monoclinic GaRhMo$_{3}$O$_{8}$ (space group Cc, No. 9)
functional: r2SCAN+U
bulk modulus: 128 GPa

K4PtHf4O12 (space group P-3m1)
functional: DFT (r2SCAN)
bulk modulus: 151 GPa

Be2HfO4 (space group C222)
functional: DFT (r2SCAN)
bulk modulus: 225 GPa

orthorhombic SiAsS (space group Pnma, No. 62)
functional: DFT (r2SCAN)
bulk modulus: 35 GPa

triclinic Ca$_{4}$CoHf$_{5}$Ti$_{5}$TaO$_{28}$ (space group P1, No. 1)
functional: r2SCAN+rVV10
bulk modulus: 192 GPa

monoclinic Mn$_{5}$FeAs$_{4}$ (space group C2/m, No. 12)
functional: DFT (r2SCAN)
bulk modulus: 75 GPa

phenacite-type zinc orthogermanate
functional: DFT (r2SCAN)
bulk modulus: 122 GPa
measured: bulk modulus = 117.8 GPa (powder, 295 K, synchrotron X-ray diffraction in a diamond anvil cell)

2H-tungsten(IV) telluride
functional: r2SCAN+rVV10
bulk modulus: 37 GPa

monoclinic Cs$_{2}$BeSnTe$_{4}$ (space group C2/c, No. 15)
functional: DFT (r2SCAN)
bulk modulus: 18 GPa

cubic ZnNiAl$_{4}$O$_{8}$ (space group F$\bar{4}$3m, No. 216)
functional: r2SCAN+U
bulk modulus: 212 GPa

trigonal LiCu$_{3}$Bi$_{8}$Te$_{2}$ (space group P3m1, No. 156)
functional: r2SCAN+rVV10
bulk modulus: 40 GPa

monoclinic Sr$_{2}$DyTaO$_{6}$ (space group P2$_{1}$/c, No. 14)
functional: DFT (r2SCAN)
bulk modulus: 152 GPa

rhombohedral LiCu$_{3}$Re$_{6}$Te$_{3}$S$_{8}$ (space group R$\bar{3}$c, No. 167)
functional: DFT (r2SCAN)
bulk modulus: 43 GPa

PtAl4 (space group Cmmm)
functional: DFT (r2SCAN)
bulk modulus: 116 GPa

orthorhombic Ti$_{2}$BO (space group Cmcm, No. 63)
functional: DFT (r2SCAN)
bulk modulus: 216 GPa

orthorhombic Cd$_{3}$Ga$_{2}$As$_{2}$Se$_{2}$S (space group Pmn2$_{1}$, No. 31)
functional: DFT (r2SCAN)
bulk modulus: 60 GPa